* ordered W0.5Mo0.5O3 in Pmma, biaxial ε_∥ = -1%, (100) plane: PBE unit-cell parameter a 7.549 Å, b 7.463 Å, c-axis length 4.026 Å, mass density 5.502 g/cm3, average distance from each atom to its closest neighbor 1.819 Å, min. O–1NN distance 1.716 Å
* Ga2AlN3 in P3m1: PBEsol unit-cell parameter a 3.154 Å, c-axis length 7.725 Å, mass density 5.200 g/cm3, average distance from each atom to its closest neighbor 1.919 Å
* ordered Si2.5Ge0.5C2 in R3m: PBEsol unit-cell parameter a 3.053 Å, c-axis length 44.50 Å, mass density 3.622 g/cm3, average distance from each atom to its closest neighbor 1.939 Å
* ZnCdSi2O6 in Cm, +0.75% biaxial strain in the (010) plane: PBEsol unit-cell parameter a 11.62 Å, b 2.822 Å, c-axis length 6.013 Å, mass density 5.634 g/cm3, average distance from each atom to its closest neighbor 1.835 Å, min. Zn–1NN distance 1.940 Å
* CoAg2Al in P3m1, at a pressure of 15 GPa: PBEsol unit-cell parameter a 2.717 Å, c-axis length 8.312 Å, mass density 9.426 g/cm3, average distance from each atom to its closest neighbor 2.490 Å, min. Co–1NN distance 2.340 Å, d_max from Co to its first coordination shell 2.717 Å
* ordered Hf0.5Ti0.5O2 in I-4m2, uniaxial [001] strain of +1%: PBEsol unit-cell parameter a 3.866 Å, c-axis length 10.13 Å, mass density 6.371 g/cm3, average distance from each atom to its closest neighbor 1.980 Å, min. Hf–1NN distance 2.011 Å, d_max from Hf to its first coordination shell 2.142 Å; vs experiment: unstrained Hf0.5Ti0.5O2 (Pbcn): density = 7.21 g/cm³
* YSc2Al2N5 in Cm: PBE unit-cell parameter a 10.44 Å, b 3.147 Å, c-axis length 7.747 Å, mass density 4.531 g/cm3, average distance from each atom to its closest neighbor 2.111 Å, β (conventional cell) 119.3 deg
* GdY3V4O16 in C222: PBE+U unit-cell parameter a 6.373 Å, b 10.22 Å, c-axis length 10.23 Å
* alpha-Ti in P63/mmc: PBEsol unit-cell parameter a 2.901 Å, c-axis length 4.589 Å, mass density 4.755 g/cm3, average distance from each atom to its closest neighbor 2.840 Å, shortest interatomic distance involving Ti 2.840 Å; vs experiment: a = 2.95, c = 4.683 Å (α, hcp), density = 4.5 g/cm³ (298 K)
* hexagonal YPdAl in P-62m, biaxial ε_∥ = -1%, (11-20) plane: PBE unit-cell parameter a 7.140 Å, c-axis length 4.020 Å, mass density 6.173 g/cm3, average distance from each atom to its closest neighbor 2.769 Å, min. Y–1NN distance 2.933 Å, d_max from Y to its first coordination shell 3.292 Å; vs experiment: unstrained YPdAl (P-62m): a = 7.22, c = 3.943 Å (300 K, X-ray powder diffraction)
* HfVNb2Si4 in Pmmm, at a pressure of 20 GPa: PBE unit-cell parameter a 3.477 Å, b 4.382 Å, c-axis length 7.363 Å, mass density 7.808 g/cm3, average distance from each atom to its closest neighbor 2.504 Å, average V-site bond length (12 nearest neighbors) 2.694 Å
* Sc2Co3Al9 in Cmcm: PBE unit-cell parameter a 12.56 Å, b 7.329 Å, c-axis length 9.091 Å
* Se in P3121, biaxial ε_∥ = +1.5%, (0001) plane: PBE+D3(BJ) unit-cell parameter a 4.127 Å, c-axis length 5.090 Å, mass density 5.240 g/cm3, average distance from each atom to its closest neighbor 2.434 Å, min. Se–1NN distance 2.434 Å, d_max from Se to its first coordination shell 2.434 Å; vs experiment: unstrained Se (gray (metallic), hexagonal, P3121): density = 4.81 g/cm³ (293 K); unstrained Se (hexagonal, P3121): a = 4.366, c = 4.959 Å (298 K)
* Na2VMoO4 in C2/m, biaxial ε_∥ = +3%, (010) plane: PBEsol (remark: doubtful) unit-cell parameter a 11.79 Å, b 2.834 Å, c-axis length 5.121 Å, mass density 5.037 g/cm3, average distance from each atom to its closest neighbor 2.132 Å, min. Mo–1NN distance 2.108 Å
* InGaNAs in P3m1: PBE unit-cell parameter a 3.712 Å, c-axis length 6.619 Å, mass density 5.749 g/cm3, average distance from each atom to its closest neighbor 2.278 Å
* SbSeI in Pnma: PBE+D3(BJ) unit-cell parameter a 8.628 Å, b 4.110 Å, c-axis length 10.39 Å, mass density 5.907 g/cm3, average distance from each atom to its closest neighbor 2.819 Å, min. I–1NN distance 3.153 Å; vs experiment: a = 8.698, b = 4.127, c = 10.412 Å (structure determination, on the paper's own axes), density = 5.8 g/cm³ (single crystal)
* LaYAl2O6 in I-42m, at a pressure of 12 GPa: PBEsol unit-cell parameter a 5.167 Å, c-axis length 7.451 Å, mass density 6.307 g/cm3, average distance from each atom to its closest neighbor 1.965 Å, min. Y–1NN distance 2.294 Å, d_max from Y to its first coordination shell 2.294 Å
* YHg in Pm-3m: r²SCAN unit-cell parameter a 3.706 Å, mass density 9.441 g/cm3, average distance from each atom to its closest neighbor 3.210 Å, shortest interatomic distance involving Hg 3.210 Å; vs experiment: a = 3.68 Å (diffraction)
* TiNbGe4 in F222, at a pressure of 10 GPa: r²SCAN unit-cell parameter a 4.903 Å, b 8.443 Å, c-axis length 8.694 Å, mass density 7.960 g/cm3, average distance from each atom to its closest neighbor 2.583 Å, min. Ti–1NN distance 2.598 Å
* PbAl2HfO6 in I-42m, at a pressure of 5 GPa: PBEsol unit-cell parameter a 5.167 Å, c-axis length 7.555 Å, mass density 8.818 g/cm3, average distance from each atom to its closest neighbor 1.983 Å, min. O–1NN distance 1.889 Å, d_max from O to its first coordination shell 2.103 Å
* ZnAl2P2I2 in R3m, at a pressure of 1 GPa: rVV10 unit-cell parameter a 3.941 Å, c-axis length 83.12 Å, mass density 3.878 g/cm3, average distance from each atom to its closest neighbor 2.554 Å, min. Al–1NN distance 2.338 Å, d_max from Al to its first coordination shell 2.975 Å
* NaLiNb2O6 in R3: PBE unit-cell parameter a 5.323 Å, c-axis length 15.10 Å, mass density 4.191 g/cm3, average distance from each atom to its closest neighbor 1.972 Å
* EuZnSi in Immm, biaxial ε_∥ = +0.8%, (100) plane: PBEsol unit-cell parameter a 4.162 Å, b 7.344 Å, c-axis length 8.167 Å, mass density 6.530 g/cm3, average distance from each atom to its closest neighbor 2.654 Å, min. Eu–1NN distance 3.162 Å
* wilkmanite (Ni3Se4), biaxial ε_∥ = +3%, (010) plane: PBE unit-cell parameter a 12.34 Å, b 3.583 Å, c-axis length 6.396 Å, mass density 6.698 g/cm3, average distance from each atom to its closest neighbor 2.445 Å, min. Ni–1NN distance 2.398 Å; vs experiment: Ni3Se4 (C2/m): a = 12.15 Å (powder, diffraction, on the paper's own axes); unstrained Ni3Se4 (wilkmanite, C2/m): density = 6.88 g/cm³
* Sb2Te3 in C2/c, at a pressure of 2 GPa: PBE+D3(BJ) unit-cell parameter a 9.772 Å, b 7.742 Å, c-axis length 7.773 Å, mass density 7.410 g/cm3, average distance from each atom to its closest neighbor 2.957 Å; vs experiment: Sb2Te3 (R-3m) at ambient pressure: density = 6.52 g/cm³
* Co2Ni3Si10 in Immm, biaxial ε_∥ = +2%, (001) plane: PBEsol unit-cell parameter a 3.852 Å, b 5.443 Å, c-axis length 18.62 Å, mass density 4.889 g/cm3, average distance from each atom to its closest neighbor 2.298 Å, min. Ni–1NN distance 2.309 Å
* ordered MnSe0.75Te0.25, two-dimensional (2D) nanosheet, uniaxial ε = -0.75% along the shortest lattice translation: PBEsol unit-cell parameter a 3.604 Å, b 7.044 Å, average distance from each atom to its closest neighbor 2.367 Å, thickness d from the bottommost to the topmost atom 3.328 Å, min. Se–1NN distance 2.338 Å, d_max from Se to its first coordination shell 2.362 Å
* hcp Ru in P63/mmc: PBEsol unit-cell parameter a 2.692 Å, c-axis length 4.243 Å, mass density 12.61 g/cm3, average distance from each atom to its closest neighbor 2.630 Å; vs experiment: a = 2.706, c = 4.281 Å (single crystal, 293 K, X-ray diffraction), density = 12.2 g/cm³ (hcp, 293 K)
* Si2CGe in Cm, -3.6% biaxial strain in the (010) plane: PBE unit-cell parameter a 11.10 Å, b 3.534 Å, c-axis length 6.024 Å, mass density 4.013 g/cm3, average distance from each atom to its closest neighbor 2.005 Å, min. C–1NN distance 1.879 Å
* NbWSe2Te2 in P-6m2: rev-vdW-DF2 unit-cell parameter a 3.494 Å, c-axis length 13.32 Å, mass density 8.139 g/cm3, average distance from each atom to its closest neighbor 2.674 Å, min. Te–1NN distance 2.731 Å, d_max from Te to its first coordination shell 2.731 Å
* Mo2Se3Te in P3m1: rev-vdW-DF2 unit-cell parameter a 3.360 Å, c-axis length 13.27 Å, mass density 7.122 g/cm3, average distance from each atom to its closest neighbor 2.575 Å
* InGaAlSb3 in P3m1: PBEsol unit-cell parameter a 4.429 Å, c-axis length 10.88 Å, mass density 5.182 g/cm3, average distance from each atom to its closest neighbor 2.684 Å